Calculated properties

DFT-PBEsol gives BaSb3 in P21/c (-1.2% biaxial strain in the (001) plane) a volume per atom of 34.3 A^3/atom.

HSE03 predicts that ScFeC2 in Amm2 (remark: doubtful) has a volume per atom of 10.8 A^3/atom.

SevenNet-l3i5 (machine-learned potential) gives MnRh2Cd4 in P4/mmm, tetragonal a volume per atom of 19.1 A^3/atom.

DFT (LDA) gives CsNaPdSi2 in P-6m2 a volume per atom of 34.0 A^3/atom.

DFT (r2SCAN) gives Mg5Zn2Se3Te4 in R3m, rhombohedral a volume per atom of 29.0 A^3/atom.

DFT (r2SCAN) predicts that tetragonal barium molybdate(VI) (-1.5% uniaxial strain along [100]) has a volume per atom of 16.7 A^3/atom. As measured, unstrained BaMoO4 (I41/a) has a volume of 16.67 Å³/atom (298 K, diffraction).

MACE-MPA-0 (machine-learned potential) predicts that 8H-zinc monosulfide (-1.2% biaxial strain in the (11-20) plane) has a volume per atom of 19.9 A^3/atom. When unstrained ZnS (8-layer polytype, P63mc) is measured, the volume is 19.71 Å³/atom (diffraction).

hybrid DFT (HSE06) gives Ga2Al2BAs5 in P1 (P1 order with 63% unlike pairs) a volume per atom of 20.8 A^3/atom.